DFT results

Experimentally, unstrained BaO (NaCl type, Fm-3m) has a smallest direct gap of 3.98 eV (single crystal, 2 K, direct gap at X point).
Q: What does WC give for NiAs-type BaO ((11-20)-plane biaxial strain: -0.8%)?
A: The calculated smallest direct gap is 2.367 eV.

Task: estimate the HSE06+D3(BJ) result for Al2NP (space group R3m) ((10-10)-plane biaxial strain: -0.8%).
Answer: calculated smallest direct gap 0.310 eV

Task: estimate the r2SCAN+D4 result for Al4CO4 (space group Cmc2_1).
Answer: calculated smallest direct gap 4.540 eV

Experiment gives unstrained In2Ge2O7 (C2/m) a band gap of 4.43 eV.
Q: What does HSE06 hybrid DFT give for cubic In2Ge2O7 ((111) in-plane biaxial strain of +1.5%, no out-of-plane cell relaxation)?
A: The calculated smallest direct gap is 2.892 eV, the energy relative to the unstrained cell is 6.604 meV/atom and the mean in-plane stress, positive in tension is 6.993 GPa.

Q: What does r2SCANh give for ordered MgSiSb0.5P0.5As (space group P1)?
A: The calculated smallest direct gap is 1.614 eV.

Q: What does GW (G0W0 from r2SCAN) give for ordered In0.2Ga0.8P0.2As0.8 (space group R3m) (under 6 GPa)?
A: The calculated smallest direct gap is 1.362 eV.

Q: What does HSE12s give for K2SnF6 (space group P-31m)?
A: The calculated smallest direct gap is 8.463 eV.

Q: What does DFT (PBEsol) give for La4NiO8 (space group Cmmm) (+3% shear strain between [010] and [001])?
A: The calculated smallest direct gap is 0.879 eV.

Task: estimate the PBEsol+D3(BJ) result for AgHg2AlSe4 (space group I-42m) (remark: doubtful: the gap is so narrow that the bands may be crossed or inverted).
Answer: calculated smallest direct gap 0.032 eV

As measured, CsSn0.5Ge0.5I3 (alloy, R3m) has a band gap of 1.5 eV (film, optical absorption).
Task: estimate the DFT (PBEsol) result for ordered CsSn0.5Ge0.5I3 (space group R3m) (uniaxial strain ε = +1% along [11-20]).
Answer: calculated smallest direct gap 0.207 eV

Task: estimate the DFT-LDA result for delafossite LaCuO2.
Answer: calculated smallest direct gap 2.490 eV

Q: What does PBE0 give for CaSbO3 (space group R-3) (+3% [11-20]/[0001] shear strain)?
A: The calculated smallest direct gap is 3.731 eV and the median energy of the optical transitions is 8.451 eV.

Task: estimate the HSE06+D3 result for C6H8B2Te4 (space group P-1) (under 1 GPa).
Answer: calculated smallest direct gap 2.063 eV

Q: What does MS2 give for CaTiGeO5 (space group C2/c)?
A: The calculated smallest direct gap is 3.359 eV.

Task: estimate the HSE06+D3 result for LiCdI3 (space group C2/m) (uniaxial strain ε = -1.6% along [100]).
Answer: calculated smallest direct gap 3.616 eV

Task: estimate the HSEsol result for Hf2TiSe6 (space group C2/m) (uniaxial strain ε = +1% along [010]).
Answer: calculated smallest direct gap 0.683 eV

Experimentally, HfO2 (phase not stated) has a smallest direct gap of 5.9 eV.
Task: estimate the HSE06 hybrid DFT result for HfO2 (space group Pnma).
Answer: calculated smallest direct gap 6.115 eV

Q: What does HISS give for C2As2F12N2Te4 (space group P2_1/c) (under 3 GPa)?
A: The calculated smallest direct gap is 2.042 eV.

Task: estimate the DD-PBE0 result for C2H5N7O4 (space group P21/c) (at 1.5 GPa).
Answer: calculated smallest direct gap 4.548 eV

In experiments on SrZnO2 (Pnma), the band gap is 3.95 eV (nanostructure, optical absorption edge).
Task: estimate the HSE06 hybrid DFT result for SrZnO2 (space group R-3m).
Answer: calculated smallest direct gap 4.419 eV and hole mass (harmonic mean over directions) 1.348 m_e

Task: estimate the r2SCAN meta-GGA result for BaTa2Se2S4 (space group Cm) (at 1 GPa).
Answer: calculated smallest direct gap 1.322 eV

Task: estimate the HSE06+D3(BJ) result for As2SeS2O2 (space group C2/c).
Answer: calculated smallest direct gap 1.868 eV

Q: What does r2SCAN meta-GGA give for ordered PbS0.25Se0.75 (space group Cmmm)?
A: The calculated smallest direct gap is 0.621 eV.

Q: What does HSE06 hybrid DFT give for Al7As3Sb4 (space group R3)?
A: The calculated smallest direct gap is 2.296 eV.